DFT results

Task: estimate the DFT (PBEsol) result for BiInS3 (P21/m, monoclinic).
Answer: static relative permittivity 33.0

Task: estimate the DFT-LDA result for Cr3Ge (Pm-3n) (-4.5% biaxial strain in the (111) plane).
Answer: computed band-gap energy 0.00 eV
When unstrained Cr3Ge (A15, Pm-3n) is measured, the band gap is 0 eV (a metal, no gap).

Q: What does DFT (PBEsol) give for Ag2AlBS4 (I-4)?
A: The volume is 18.1 Å³/atom.

Task: estimate the r2SCAN meta-GGA result for CuAlGaS3Br (Cm, monoclinic) (+3% shear strain between [001] and [010]).
Answer: static relative permittivity 7.6

Task: estimate the DFT (PBEsol) result for Y6MoO12 (R-3, rhombohedral) (-1.5% uniaxial strain along [11-20]).
Answer: volume 13.2 Å³/atom

Task: estimate the r2SCAN+rVV10 result for WCu2Ni (P4/mmm).
Answer: volume 12.4 Å³/atom

Q: What does HSE06+D3 give for C2H6Zn (P21/c, monoclinic) (at 1 GPa)?
A: The computed band-gap energy is 5.48 eV.

Task: estimate the DFT (PBEsol) result for V6Mo3Al2Zn (Immm, orthorhombic).
Answer: speed of sound (longitudinal, polycrystalline) 6.037 km/s, polycrystalline transverse sound velocity 2.587 km/s and Debye temperature from elastic constants 362.8 K

Q: What does TASK give for Ga3AsBi2 (Cmc21, orthorhombic)?
A: The density of states N(E) averaged over approximately EF ± 0.4 eV is 0.028 states/eV per atom.

Task: estimate the DFT (PBEsol) result for half-Heusler LiZnN (+1% uniaxial strain along [111], other dimensions held).
Answer: computed direct gap Eg,dir 0.627 eV
In the lab, unstrained LiZnN (F-43m) shows a band gap of 1.91 eV (at an unstated temperature).

Q: What does SevenNet-0 (machine-learned potential) give for ZnZrO3 (Pnma, orthorhombic)?
A: The bulk modulus B0 is 166 GPa.

Task: estimate the r2SCAN meta-GGA result for Cs3Rb5Te4 (Pm, monoclinic).
Answer: mass density 3.731 g/cc, mean nearest-neighbor separation 3.692 Å, lattice parameter a 9.173 Å, lattice constant b 5.710 Å, lattice constant c 11.36 Å and angle between the a and c axes of the conventional cell 90.45 deg